Computed values

When Cu4SnSb [P4mm] is calculated with GGA-PBEsol (remark: without LO-TO splitting), the highest-frequency Γ mode without LO–TO splitting is 199 cm⁻¹.
We ran MACE-MPA-0 (machine-learned potential) on Al2CdZr [P4/mmm] and found that its volume per atom is 18.5 Å^3/atom.
We ran rigid-ion Morse (force field) on ordered Ge0.5Si0.5O2 [P-421m] ((001) biaxial strain, ε∥ = +1.6%, ε⊥ = 0) and found that its strain energy is 7.963 meV per atom and its average in-plane stress (tensile positive) is 8.501 GPa.
When ordered In2.5Al0.5N2Sb [Pmm2] is calculated with r2SCAN meta-GGA, the E_form is -0.02 eV per atom.
We ran EAM (force field) on Ni3Pt4Mo [I4/mmm] (3 GPa) and found that its volume per atom is 13.2 Å^3/atom.
We ran DFT-LDA on CsHI2 [I4/mcm] and found that its orientationally averaged effective hole mass (harmonic average) is 0.693 m_e, its arithmetic mean of the Voigt and Reuss shear moduli is 4.66 GPa, its aggregate Young's modulus Y (VRH) is 12.48 GPa, its elastic modulus C11 is 20.97 GPa and its elastic modulus C12 is 12.04 GPa.
When InCuGe2O6 [R3] is calculated with DFT-LDA, the density of states within about 0.2 eV of the Fermi energy is 0.435 states/eV per atom.
When Hf2SnS4Se2 [P3m1] (+0.75% biaxial strain in the (0001) plane) is calculated with r²SCAN+rVV10, the calculated band gap Eg is 0.94 eV.
We ran MACE-MPA-0 (machine-learned potential) on ordered BeSn0.5Ge0.5Sb2 [I-4] and found that its elastic modulus C44 is 32.88 GPa, its Poisson's ratio (Hill) is 0.315, its longitudinal acoustic velocity (polycrystalline average) is 4.154 km s⁻¹, its polycrystalline shear wave velocity is 2.157 km s⁻¹ and its θD from elastic constants is 238.9 K.
We ran r²SCAN+SOC on ordered Hf0.5Ti1.5P [I4mm] and found that its E_form is -1.17 eV per atom.
When GaAu2Mg2 [Immm] is calculated with r²SCAN+D4, the density of states within about 0.2 eV of the Fermi energy is 0.259 states/eV per atom.
We ran GGA-PBEsol on Ga2CS [I-42d] and found that its orientationally averaged effective hole mass (harmonic average) is 0.323 m_e, its arithmetic mean of the Voigt and Reuss shear moduli is 66.58 GPa, its aggregate Young's modulus Y (VRH) is 166.8 GPa, its elastic modulus C11 is 173.4 GPa and its elastic modulus C12 is 78.20 GPa.
We ran GGA-PBEsol on Co4VGe [Pmc21] (remark: doubtful: the cells may differ in a second way, such as a distortion that only some of them made, so their differences needn't come from the stated change) and found that its maximum spin magnetic moment on a single atom is 0.540 Bohr magnetons.
When Co [Pm-3n] is calculated with PBEsol+DMFT, the maximum long-time d-shell magnetic moment in the paramagnetic phase is 0.944 Bohr magnetons, the maximum short-time (τ = 0) d-shell moment is 1.658 Bohr magnetons and the QP mass enhancement is 2.527.
When GaV3C2 [P63/mmc] is calculated with DFT-LDA (remark: doubtful: it includes the strain energy of another functional's geometry), the E_form is -0.59 eV per atom.
We ran HSE06 hybrid DFT on MnYCsCl6 [P-31m] and found that its volume per atom is 33.4 Å^3/atom.
When C18H10Te4 [P-1] is calculated with r²SCAN+D3(BJ), the lattice parameter along the a axis is 7.009 Å, the unit-cell edge length b is 7.410 Å, the cell parameter along the c axis is 8.798 Å, the volumetric mass density is 2.946 g cm⁻³ and the ⟨dNN⟩ is 1.286 Å.
We ran PET-OMat-S (machine-learned potential) on HfLiNaF6 [P312] and found that its elastic modulus C44 is 29.71 GPa, its Poisson's ratio (Hill) is 0.278, its longitudinal acoustic velocity (polycrystalline average) is 4.268 km s⁻¹, its polycrystalline shear wave velocity is 2.366 km s⁻¹ and its θD from elastic constants is 334.9 K.
When HfGeO4 [Pc] is calculated with GGA-PBEsol, the volume per atom is 10.4 Å^3/atom. When HfGeO4 (I41/a) is measured, the volume is 10.34 Å³/atom (diffraction).
When MgScNO [Pbcm] (at 3 GPa) is calculated with DD-r²SCANH, the calculated direct band gap is 3.361 eV.
We ran optB88-vdW on Al4Cu2AgIr [P3m1] and found that its density of states within about 0.2 eV of the Fermi energy is 0.230 states/eV per atom.
When RbTe [P-62m] (0.5 GPa) is calculated with HSE06 hybrid DFT, the calculated direct band gap is 1.790 eV and the orientationally averaged effective hole mass (harmonic average) is 1.266 m_e.
We ran BLYP on LaPt4CuGa2 [C2/m] (-0.75% biaxial strain in the (001) plane) and found that its density of states within about 0.2 eV of the Fermi energy is 0.393 states/eV per atom.
We ran DFT-LDA on K2NiF4-type Ca2GeO4 [I4/mmm] and found that its orientationally averaged effective hole mass (harmonic average) is 1.229 m_e.
When Al2Zn2FeMn3 [Fmmm] is calculated with MACE-MPA-0 (machine-learned potential), the arithmetic mean of the Voigt and Reuss shear moduli is 66.24 GPa, the aggregate Young's modulus Y (VRH) is 168.5 GPa, the Poisson's ratio (Hill) is 0.272, the longitudinal acoustic velocity (polycrystalline average) is 5.758 km s⁻¹, the polycrystalline shear wave velocity is 3.222 km s⁻¹ and the θD from elastic constants is 452.0 K.
We ran GGA-PBEsol on Pb6Ge3Si5 [R3m] (on the lattice of Sn6Ge3Si5) and found that its density of states within about 0.4 eV of the Fermi energy is 0.242 states/eV per atom.
When post-aragonite CaCO3 is calculated with GGA-PBEsol, the volume per atom is 10.4 Å^3/atom. When CaCO3 (R-3c) is measured, the volume is 12.23 Å³/atom (298 K, diffraction).
We ran optB86b-vdW on Ni3Pt4W2 [C2/m] (+1.2% uniaxial deformation along [100]) and found that its calculated band gap Eg is 0.00 eV.
When Bi2FeY6 [P-62m] (at the lattice parameters of Y6FeSb2) is calculated with HSE12, the magnetic moment per atom is 0.09 μB per atom.
We ran HSE06 hybrid DFT on Ni4Co2AuIn3 [Pm] (+1.5% biaxial strain in the (001) plane, other dimensions held) and found that its magnetic moment per atom is 0.64 μB per atom.
We ran rev-vdW-DF2 on ordered Ti0.75Zr0.25S0.75Se1.25 [Cm] and found that its density of states within about 0.4 eV of the Fermi energy is 0.319 states/eV per atom.
When Zn2PbCs2S4 [C2/m] (under biaxial strain of -0.8% in the (001) plane) is calculated with PET-OMat-S (machine-learned potential), the volume per atom is 28.4 Å^3/atom.